Computed values

[DFT-PBEsol] TiO2 (space group Fm-3m), with the lattice vectors of ZrO2: mean electron mass = 0.89 m_e; vs experiment: unstrained TiO2 (anatase, I41/amd): electron mass 1 m_e (smallest effective mass, slightly oxygen-deficient)
[DFT-PBEsol] W2CO (space group P-6m2), with the lattice vectors of Nb2CO: density of states within about 0.2 eV of the Fermi level = 0.442 states/eV per atom, mean Fermi velocity = 5.523 10⁵ m/s
[DFT-PBE] Mn2RhNiAs2 (space group Pm): lattice constant a = 6.298 Å, lattice constant b = 3.648 Å, lattice constant c = 11.05 Å, β of the conventional cell = 90.50 °
[DFT-PBEsol] β-CrPO4, (001) biaxial strain, ε = -3% (remark: not the ground state): volume = 9.9 Å³/atom; vs experiment: unstrained CrPO4 (Imma): volume 11.74 Å³/atom (diffraction)
[PBE+SOC] BiSbSTe2, sheet, -0.5% biaxial strain in its plane: ionization energy = 5.08 eV
[DFT (LDA)] rock-salt ScBi (space group Fm-3m): density of states within about 0.2 eV of the Fermi level = 0.198 states/eV per atom, mean Fermi velocity = 6.553 10⁵ m/s
[DFT-r2SCAN] L12 TiPd3: volume = 14.8 Å³/atom; vs experiment: volume 13.94 Å³/atom (diffraction)
[PBE+D3(BJ)] SbBr3 (space group C2/m), ε_[100] = -2.4%, uniaxial: lowest optical phonon at the zone centre (negative if imaginary) = 20.17 cm⁻¹
[DFT-r2SCAN] TiVO3 (space group R3c), (10-10) biaxial strain, ε = -2%: lattice constant c = 13.76 Å, density = 4.840 g/cm³, mean distance to the nearest neighbour = 1.940 Å, shortest distance from O to its first shell of neighbours = 1.918 Å, longest distance from O to its first shell of neighbours = 2.109 Å, strain normal to the (10-10) plane = 2.095 %
[PBE+D3(BJ)] WMoO4 (space group P-6m2): elastic constant C13 = 9.84 GPa, elastic constant C33 = 57.96 GPa, elastic constant C44 = 10.25 GPa, Poisson's ratio (Hill average) = 0.268
[DFT-PBEsol] L12 LaSn3 (remark: doubtful): density of states within about 0.2 eV of the Fermi level = 0.582 states/eV per atom
[r2SCAN+rVV10] MoAsBr (space group R3m), 2 GPa: volume = 19.9 Å³/atom